Calculated properties

barium gold indium oxide (Ba$_{2}$AuInO$_{5}$) in #123 by DFT-HSE06 -> calculated direct gap E$_{g}$^dir 1.93 eV
strontium lanthanum titanium oxide (SrLa$_{4}$Ti$_{4}$O$_{15}$) in #150 by DFT-PBEsol -> calculated direct gap E$_{g}$^dir 2.77 eV [experiment: SrLa4Ti4O15 (P-3c1): band gap 3.82 eV (powder, diffuse reflectance onset)]
rubidium gallium chloride (RbGaCl$_{4}$) in #62 by DFT-HSE06 -> calculated direct gap E$_{g}$^dir 6.06 eV
gallium telluride (Ga$_{2}$Te$_{3}$) in #9 by DFT-HSE06 -> calculated direct gap E$_{g}$^dir 1.45 eV, calculated fundamental gap including spin–orbit effects 1.23 eV [experiment: Ga2Te3 (F-43m): band gap 1.1 eV (298 K)]
Cu$_{2}$GeS$_{3}$ in #36 by DFT-HSE06 -> calculated direct gap E$_{g}$^dir 1.66 eV, crystallographic density D$_{x}$ 4.38 g/cm3, formation energy with respect to competing phases -22 meV per atom [experiment: Cu2GeS3 (Cc): band gap 1.65 eV (powder, 295 K, quantum-efficiency edge); Cu2GeS3 (tetragonal): density 4.46 g/cm³ (experimental, not X-ray)]
NbNBr$_{2}$ in #11 by DFT-HSE06 -> calculated direct gap E$_{g}$^dir 2.27 eV
thallium indium selenide (TlInSe$_{2}$) in #166 by DFT-r2SCAN -> calculated direct gap E$_{g}$^dir 0.91 eV [experiment: TlInSe2 (TlSe type, I4/mcm): smallest direct gap 1.36 eV (single crystal, forbidden direct transition, extrapolated to zero pressure, optical absorption)]
Ge$_{2}$TeI$_{2}$ in #166 by DFT-HSE06 -> calculated direct gap E$_{g}$^dir 1.64 eV
Nb$_{2}$TeI$_{3}$ in #12 by r²SCAN+rVV10 -> calculated direct gap E$_{g}$^dir 0.57 eV
potassium aluminum hydride (KAlH$_{4}$) in #88 by DFT-HSE06 -> calculated direct gap E$_{g}$^dir 6.12 eV
rubidium cobalt hydride (Rb$_{2}$CoH$_{5}$) in #63 by DFT-HSE06 -> calculated direct gap E$_{g}$^dir 3.46 eV
Li$_{2}$MgSiS$_{4}$ in #7 by DFT-r2SCAN -> calculated direct gap E$_{g}$^dir 4.00 eV